First-principles data

Q: What does TM give for niobium metal (Nb) (space group Fd-3m, No. 227)?
A: The volume is 18.5 Å³/atom.
As measured, Nb (Im-3m) has a volume of 18.56 Å³/atom (diffraction).

Q: What does HSE06+D3(BJ) give for C4H5N3O2 (space group P1) (at 6 GPa)?
A: The volume is 7.7 Å³/atom.
In experiments on C4H5N3O2 (P1) at ambient pressure, the volume is 9.69 Å³/atom (105 K, diffraction).

Q: What does GGA-PBEsol give for SrGa2As2 (space group P63/mmc, No. 194)?
A: The volume is 24.0 Å³/atom.

Task: estimate the r²SCAN result for CdSn4Se5 (space group I4/mmm).
Answer: volume 26.7 Å³/atom

Task: estimate the r²SCAN result for Al4BSb5 (space group I-4m2, No. 119).
Answer: volume 27.2 Å³/atom

Task: estimate the r²SCAN result for Ag8Cu (space group C2/m).
Answer: volume 16.7 Å³/atom

Task: estimate the r²SCAN result for Zr3GeP (space group Cm) (Cm order with 50% unlike pairs).
Answer: volume 20.2 Å³/atom

Task: estimate the r²SCAN result for IrCuS4 (space group P2/m, No. 10).
Answer: volume 17.8 Å³/atom

Q: What does SevenNet-l3i5 (machine-learned potential) give for BaRu2Ge2 (space group Fddd) (at 1.5 GPa)?
A: The volume is 21.7 Å³/atom.

Q: What does SevenNet-l3i5 (machine-learned potential) give for Mn2IrCo2PdAl2 (space group Imma, No. 74)?
A: The volume is 13.2 Å³/atom.

Q: What does MACE-MPA-0 (machine-learned potential) give for CuGa2PS2 (space group I-4m2, No. 119) (uniaxially strained by +1.5% along [001])?
A: The volume is 19.9 Å³/atom.

Q: What does r²SCAN give for Zr4PdNi (space group I422, No. 97)?
A: The volume is 19.2 Å³/atom.

Q: What does GGA-PBEsol give for RbBe4As2P (space group C2/m)?
A: The volume is 16.8 Å³/atom.

Task: estimate the r²SCAN result for ScRhIn5 (space group P4/mmm, No. 123).
Answer: volume 21.8 Å³/atom

Q: What does SevenNet-l3i5 (machine-learned potential) give for Ba2Cu2Cd2Te5 (space group P1) (P1 order with 56% unlike pairs)?
A: The volume is 32.8 Å³/atom.

Task: estimate the r2SCAN+D3(BJ) result for LuHBrI (space group P3m1).
Answer: volume 23.2 Å³/atom

Task: estimate the HSE06+D3 result for Ge2H2Cl4 (space group P21/c).
Answer: volume 25.8 Å³/atom

Task: estimate the MACE-MPA-0 (machine-learned potential) result for Fe5Pt2 (space group C2/m, No. 12).
Answer: volume 13.3 Å³/atom

Q: What does r²SCAN give for MgCu2SiSSe3 (space group P1, No. 1) (P1 site ordering, fraction of unlike pairs = 67%)?
A: The volume is 21.1 Å³/atom.

Task: estimate the r²SCAN result for Pb3Zn3S2Se4 (space group Cm).
Answer: volume 28.6 Å³/atom

Task: estimate the BEEF-vdW result for Ti4Ta4TeSe3 (space group I4mm, No. 107).
Answer: volume 20.2 Å³/atom

Task: estimate the HSE result for B1 yttrium monoselenide (uniaxially strained by +0.8% along [001]).
Answer: volume 23.8 Å³/atom
Experimentally, unstrained YSe (Fm-3m) has a volume of 23.76 Å³/atom (diffraction).

Task: estimate the r²SCAN result for Nb3Ta2Mo4 (space group P-3m1).
Answer: volume 16.8 Å³/atom

Task: estimate the vdW-DF-cx result for SrMgGa4 (space group P-6m2).
Answer: volume 21.2 Å³/atom